Simulation summary

r2SCAN+D4 predicts that C5H10PN [Pm] has a calculated density of 0.80 g cm⁻³.

DFT (PBE) predicts that Ruddlesden-Popper Ba₂PbO₄ [#139] has a total magnetic moment per atom of 0.00 Bohr magnetons per atom.

PBEsol, on the structure from r2SCAN, of the electrons alone gives cubic perovskite RbMnF₃ a refractive index calculated with the PBEsol functional of 1.664 and a Δn (PBEsol) of 0.000. Measurements on it find a refractive index of 1.483 (powder, at 589 nm, grain immersion).

r2SCAN+rVV10 predicts that Al₃AsO₆ [#148] has an elastic shear modulus of 50 GPa and an elastic modulus of 125 GPa.

r2SCAN meta-GGA predicts that Ca2MgPd2 [Immm] has a calculated density of 4.65 g cm⁻³, a formation energy with respect to competing phases of -24 meV per atom, a cohesive energy of 3.47 eV atom⁻¹ and a DOS at the Fermi level of 0.41 per eV per atom.

DFT (PBE) gives LaTa₂O₆ [#123] a theoretical E_gap of 0.00 eV.

r2SCAN meta-GGA predicts that LiNbTeO6 [R3] has a cell volume per atom of 11.3 Å3/atom.

r2SCAN meta-GGA predicts that NaPSeS₂ [#4] has a cell volume per atom of 25.3 Å3/atom.

r2SCAN meta-GGA gives Rb₂CuAuSe₂ [#10] a total magnetic moment per atom of 0.00 Bohr magnetons per atom.

r2SCAN meta-GGA gives RbInSe₂ [#140] (species: O2, start: crystal) (remark: the crystal is unstable) an energy released on O₂ uptake of 3.48 eV per molecule.

r2SCAN+D4 predicts that O [#148] has a ΔEf of 0.56 eV atom⁻¹.

r2SCAN meta-GGA gives LiTi2S4 [P-3m1] a maximum local moment m_max of 0.62 Bohr magnetons, a μ0M of 0.04 T, an abs((N_↑ − N_↓)/(N_↑ + N_↓)) at EF of 6 % and an energy gain of the FM state over the most stable alternative spin configuration of 0.0 meV per magnetic atom.

DFT (PBE) gives BiCdS₂Cl [#62] a ΔEf of -0.66 eV atom⁻¹.

LDA against the same mixture gives jadeite (NaAlSi₂O₆) [#15] (compare: mixture) a LDA energy relative to the mixture of competing phases of -43 meV per atom.

r2SCAN+U predicts that LiNiO₂ [#12] has a cell volume per atom of 8.2 Å3/atom.

r2SCAN+rVV10 predicts that AgI [#186] has a theoretical E_gap of 1.88 eV. Measurements on AgI (phase not stated) find a band gap of 2.8 eV (298 K).